cubic cesium germanium iodide [#221]
functional: TASK
electron band mass: 0.10 m_0

SRO (SrRuO3) [#74]
functional: MACE-MPA-0 (machine-learned potential)
volume per atom: 12.6 Å^3/atom
measured: SrRuO3 (Pnma): volume = 12.08 Å³/atom (diffraction)

monoclinic hafnium oxide, (001) in-plane biaxial strain of -2.4%
functional: MACE-MPA-0 (machine-learned potential)
volume per atom: 11.4 Å^3/atom
measured: unstrained HfO2 (P21/c): volume = 11.53 Å³/atom (diffraction)

Sc3AlGaN5 [#44], (010) in-plane biaxial strain of +1.5%
functional: MACE-MPA-0 (machine-learned potential)
strain energy: 5.865 meV per atom
average in-plane normal stress (+ tensile, − compressive): 5.728 GPa

ferroelectric LiTaO3 [R3c], -0.75% uniaxial strain along [11-20]
functional: DFT-PBE
calculated minimum direct band gap: 3.806 eV
measured: unstrained LiTaO3 (R3c): smallest direct gap = 4.9 eV (298 K)

HfTiNbN3 [#164], ordering with P-3m1 symmetry, 33% of pairs unlike
functional: DFT-r2SCAN
volume per atom: 10.6 Å^3/atom

Ba4As3 [I-43d], -4.5% uniaxial strain along [001], other dimensions held
functional: PET-OMat-S (machine-learned potential)
strain energy: 14.03 meV per atom
uniaxial tensile stress (negative in compression): -2.964 GPa

Co2Ni5Al7 [#10]
functional: DFT (LDA)
volume per atom: 11.3 Å^3/atom

TiSiO4 [Cmmm]
functional: SevenNet-l3i5 (machine-learned potential)
softest optical mode frequency at q = 0 (negative if unstable): 143.8 1/cm

TaRuAlCo [#47]
functional: DFT (LDA)
average DOS within approximately ±0.2 eV of the Fermi level: 0.801 states/eV per atom
Fermi velocity averaged over the Fermi surface: 2.895 10⁵ m/s
electron spin polarization in an energy window around E_F: 14.34 %
maximum local spin moment: 0.278 μB

MgAg4Sb2 [#166]
functional: DFT-PBE
enthalpy of formation: -0.04 eV atom⁻¹

NbSi4C3Ge2 [#156], at p = 12 GPa
functional: GFN1-xTB (tight binding)
average DOS within approximately ±0.2 eV of the Fermi level: 0.464 states/eV per atom

PbGeO4 [I41md]
functional: PBE+D3(BJ)
calculated energy gap: 0.00 eV

nickel monosilicide (NiSi) [#59], at p = 8 GPa
functional: MACE-MPA-0 (machine-learned potential)
remark: doubtful: it relaxed to a cell whose proportions differ from the given one's by over 8%
softest optical mode frequency at q = 0 (negative if unstable): 166.4 1/cm

WMoS2Se2 [#187], (0001) in-plane biaxial strain of -1%
functional: rev-vdW-DF2
calculated minimum direct band gap: 0.683 eV
measured: WMoS2Se2 (alloy, P63/mmc): optical gap = 1.74 eV (nanostructure, UV-Vis absorbance)

chromium diantimonide (CrSb2) [#34]
functional: DFT-PBEsol
volume per atom: 21.8 Å^3/atom
measured: CrSb2 (Pnnm): volume = 22.59 Å³/atom (diffraction)